First-principles data

* Mo2S2SeTe in P3m1, -1% biaxial strain parallel to (0001): r2SCAN+rVV10 mean atomic volume 20.0 Å³/atom
* O2Si in P1: GW (G₀W₀@HSE06) calculated band-gap energy 9.57 eV; vs lab value: O2Si (phase not stated): band gap 9.0 eV (300 K)
* InScSe2 in P4/mmm: optPBE-vdW density of electronic states g(E) within roughly 0.2 eV on either side of the Fermi level 0.713 states/eV per atom, mean Fermi velocity ⟨vF⟩ 4.264 10⁵ m/s
* Ge3STe2 in Cm: HISS effective mass of electrons 0.21 m₀
* Pt4Cu3 in I4/mmm, on the lattice of Au4Cu3: PBEsol elastic stiffness coefficient c33 155.0 GPa, elastic stiffness coefficient c44 84.21 GPa, polycrystalline Poisson's ratio ν (Hill average) 0.397, polycrystalline P-wave velocity 3.442 km/s, transverse elastic wave velocity in the polycrystal 1.422 km/s, elastic Debye temperature θD 196.0 K
* pyrochlore Lu2O7V2, moments aligned ferromagnetically: WC magnetic moment 0.18 μ_B/atom; vs lab value: Lu2O7V2 (pyrochlore, Fd-3m): saturation moment per atom 0.169 μB (4.2 K)
* Bi2CdMgNaRb in Pmm2: r2SCAN+SOC calculated band-gap energy 0.00 eV
* CoTi in Pm-3m, +2% equibiaxial strain in (110), other strain components zero: BEEF-vdW density of electronic states g(E) within roughly 0.2 eV on either side of the Fermi level 0.909 states/eV per atom, mean Fermi velocity ⟨vF⟩ 3.351 10⁵ m/s, spin polarization near EF 55.63 %, maximum site-projected spin moment 1.053 Bohr magnetons, strain energy 10.17 meV per atom, avg. in-plane stress (+ = tension) 6.615 GPa
* MnPd4Sc in F-43m: PBEsol mean atomic volume 16.2 Å³/atom
* Br3PbRb in R-3c: HSE06 lattice parameter along the a axis 8.357 Å, lattice parameter c 19.85 Å, density 4.418 g/cm^3, mean nearest-neighbour distance 3.102 Å
* B2 MgY: MACE-MPA-0 (machine-learned potential) polycrystalline P-wave velocity 4.861 km/s, transverse elastic wave velocity in the polycrystal 2.867 km/s, elastic Debye temperature θD 313.0 K
* CoGeRuZr in F-43m: HSEsol density of electronic states g(E) within roughly 0.2 eV on either side of the Fermi level 0.240 states/eV per atom, spin polarization near EF 99.43 %, maximum site-projected spin moment 1.491 Bohr magnetons
* Ba2LaO6Ru in P-1: LDA (remark: doubtful: it includes the strain energy of another functional's geometry) E_form -2.76 eV atom⁻¹
* Ag3P11 in Cm, -4.5% biaxial strain parallel to (001): mTASK effective mass of electrons 0.47 m₀
* Bi2PdU in P4/nmm: BLYP density of electronic states g(E) within roughly 0.4 eV on either side of the Fermi level 1.505 states/eV per atom, maximum site-projected spin moment 2.214 Bohr magnetons
* Hg3Te7Zn4 in R3m, -4.5% biaxial strain parallel to (0001): BEEF-vdW calculated band-gap energy 0.00 eV
* CuGa3Sc2 in P3m1: PBEsol lowest zone-centre optic mode frequency (negative when imaginary) 120.2 cm-1
* Al2Se4Zn in R-3m: HSE06+D3 calculated minimum direct energy gap 2.143 eV, mh* (harmonic average over directions) 0.653 m₀; vs lab value: Al2Se4Zn (I-4): band gap 3.52 eV (13 K, optical energy gap)
* bcc Nb: PET-MAD-S 1.6 (machine-learned potential) mean atomic volume 18.2 Å³/atom; vs lab value: volume 18.56 Å³/atom (diffraction)
* In8P3Sb5 in Cm, Cm order with 29% unlike pairs: MS-B86bl (remark: doubtful: it includes the strain energy of another functional's geometry) E_form -0.11 eV atom⁻¹
* Ir2Cu2Al3 in I4mm: optB88-vdW (remark: doubtful: it includes the strain energy of another functional's geometry) E_form -0.52 eV atom⁻¹
* double perovskite Ca3O6W, +0.5% biaxial strain parallel to (100): r2SCAN calculated minimum direct energy gap 3.829 eV
* F6PdTl2 in P-3m1: BEEF-vdW incompressibility 17 GPa
* Cs2S4SrZn2 in C2/m: GW (G₀W₀@PBE) calculated minimum direct energy gap 3.835 eV
* O2Rb5RhS in P4/mmm: SevenNet-l3i5+D3(BJ) (machine-learned potential) elastic stiffness coefficient c44 4.64 GPa, polycrystalline Poisson's ratio ν (Hill average) 0.342, polycrystalline P-wave velocity 3.227 km/s, transverse elastic wave velocity in the polycrystal 1.580 km/s, elastic Debye temperature θD 167.7 K
* Hg3Se5Sn3Te in P3m1: HSE06 calculated band-gap energy 0.00 eV
* EuHg in Pm-3m, input space group Pnma, No. 62: PBEsol spin polarization near EF 80.71 %, maximum site-projected spin moment 6.836 Bohr magnetons, relative energy E_rel vs. the CsCl-type polymorph -1.63 meV per atom
* BiSbTe3, sheet: r2SCAN+rVV10 effective mass of electrons 0.11 m₀
* Cu3Pt in Pmm2, -2% uniaxial deformation along [010]: TASK optical reflectivity at a wavelength of 589 nm 62.02 %, n at 589 nm 2.508, optical constant k at λ = 589 nm 3.756, n at 193 nm 1.406, optical constant k at λ = 193 nm 1.722
* Ag4Mo in I4/mmm: PBEsol E_form 0.23 eV atom⁻¹
* GaLu3O in Pm-3m: PBEsol density of electronic states g(E) within roughly 0.2 eV on either side of the Fermi level 0.570 states/eV per atom, VRH shear modulus G 52.07 GPa, Young's modulus (Voigt–Reuss–Hill average) 133.3 GPa, elastic stiffness coefficient c11 189.7 GPa, elastic stiffness coefficient c12 57.04 GPa, elastic stiffness coefficient c44 44.26 GPa
* body-centered cubic F6S, under an applied pressure of 8 GPa: LC-ωPBE calculated band-gap energy 15.61 eV